Calculated properties

formula, symmetry, system, theory, result, measured
Ca2ScAlO5, "Ima2, #46", -, DFT-PBE, enthalpy of formation -3.12 eV per atom, -
NaSbF6, "Fm-3m, #225", -, hybrid DFT (HSE06), calculated Eg^dir 7.71 eV, -
CuHgSeI, "Pna21, #33", -, HSE06+D3, calculated band gap 1.64 eV, -
Ag2CdI4, I-4, -, r²SCAN+rVV10, ρ 5.45 g cm⁻³; E_compound − E_competing phases 18 meV atom⁻¹; atomisation energy per atom 2.37 eV per atom, -
MnPdO3, "R-3, #148", -, r²SCAN+U, ρ 6.54 g cm⁻³; E_compound − E_competing phases 154 meV atom⁻¹, -
BaSO3, "P21/m, #11", -, r²SCAN+rVV10, volume per atom 16.0 Å³/atom, -
Ba3Cu2Cd2Sb4, "P-3m1, #164", -, r²SCAN+rVV10, enthalpy of formation -0.76 eV per atom, -
FeAsO4, "I-4, #82", -, r²SCAN+U, volume per atom 17.8 Å³/atom, FeAsO4 (P21/c): volume = 12.36 Å³/atom (diffraction)
Rb2AgP3S9, "P1, #1", -, HSEsol, net magnetization 0.00 μB/atom, -
KMn4BiAs2, P4mm, -, r²SCAN+rVV10, volume per atom 23.1 Å³/atom, -
Be5SiAs2, I-4m2, -, DFT (r2SCAN), ρ 3.34 g cm⁻³; E_compound − E_competing phases 148 meV atom⁻¹; atomisation energy per atom 3.68 eV per atom; N(EF) 0.01 per eV per atom, -
Rh8Hg2Cd3Sn3, "Pm-3m, #221", -, DFT (r2SCAN), shear modulus G 61 GPa; Young's modulus E 163 GPa, -
SrWTeO6, "P-421m, #113", -, DFT (r2SCAN), volume per atom 15.4 Å³/atom, -
CaCuO2, "P4/mmm, #123", -, hybrid DFT (HSE06), site magnetic moment (max.) 0.65 μB; magnetisation μ0M 0.00 T, ordered moment = 0.51 μB (for Cu)
Ni3Se2, "Ia-3d, #230", -, DFT (r2SCAN), enthalpy of formation -0.09 eV per atom, "Ni3Se2 (R32): formation enthalpy = -179.5 kJ/mol (298.15 K, direct reaction calorimetry)"
Si5As3H, C2/m, "gap: G0W0, wavelength: 589, thickness: 500", r²SCAN+rVV10 with independent particles and G0W0's gap, variation of the optical absorption onset with polarisation 0.65 eV; α(589 nm) 0.48 per μm; photovoltaic efficiency limit for an absorber thickness of 500 nm 14.5 %; high-frequency dielectric constant ε∞ in the independent-particle approximation 8.84, -